DFT results

According to MACE-MPA-0 (machine-learned potential), cubic sodium antimonide has an atomic volume of 26 A^3/atom. In the lab, Na3Sb (P63/mmc) shows a volume of 29.48 Å³/atom (diffraction).
At the LDA level, Pd<sub>3</sub>Zr<sub>2</sub>Mg [#123] shows a DOS within ~0.2 eV of E<sub>F</sub> of 0.829 states/eV per atom.